crystal, space group, theory, bulk modulus [GPa], observed
Bi2UO6, P-3m1, DFT-r2SCAN, 161, -
Ti4BeN2, Cmcm, DFT-r2SCAN, 196, -
ZrTaN3, Pnma, DFT-r2SCAN, 284, -
NiGaAl, F-43m, DFT-r2SCAN, 125, -
Mg2FeOsO6, R3, r2SCAN+U, 186, -
AgCuO2, C2/m, DFT-r2SCAN, 64, bulk modulus 118.2 GPa (high-pressure X-ray powder diffraction to 36 GPa)
Fe2VSi, Fm-3m, DFT-r2SCAN, 208, -
Hf3MnRuAlO, F-43m, DFT-r2SCAN, 163, -
SrO2, C2/c, DFT-r2SCAN, 77, -
PbAl2O4, Ama2, DFT-r2SCAN, 74, -
ZrSnO4, Cmmm, DFT-r2SCAN, 209, -
Zn2RhIr3S8, P-43m, DFT-r2SCAN, 120, -
Li11FeCr2Ti4O18, C2/m, r2SCAN+U, 123, -
Fe2TiO5, C2/m, r2SCAN+U, 122, -
Ti3ZnC2 MAX phase, -, DFT-r2SCAN, 155, -
Sc2FeRh4AlB2, Pmc21, DFT-r2SCAN, 187, -
AgSbTe, P-1, r2SCAN+rVV10, 23, -
TaFe3, R-3m, DFT-r2SCAN, 181, -
NaIn4Ru3O14, C2, DFT-r2SCAN, 148, -
Hf2Mn2CoGa, C2/m, DFT-r2SCAN, 133, -
TiGe2O6, C2/c, DFT-r2SCAN, 95, -
MgS, I4/mcm, DFT-r2SCAN, 56, "MgS (Fm-3m): bulk modulus 78.9 GPa (powder, high-pressure equation of state)"
CaBe4CN2, P-3m1, DFT-r2SCAN, 169, -
Be3SiB2, Ia-3, DFT-r2SCAN, 165, -
Co5Ni, P-62m, DFT-r2SCAN, 229, -
ordered Mg0.125Zn0.875Co2S4, P-43m, DFT-r2SCAN, 115, -
Mn3IrCu8Te2, R-3m, DFT-r2SCAN, 30, -
Gd6WO12, R-3, DFT-r2SCAN, 150, -
GdFeO3-type YVO3, -, r2SCAN+U, 198, -
Fe3PdSb4, P63/mmc, DFT-PBEsol, 126, -
VCr4Sb5, P63/mmc, DFT-r2SCAN, 79, -
Ta2Os3IrAl2, Pn-3m, DFT-r2SCAN, 279, -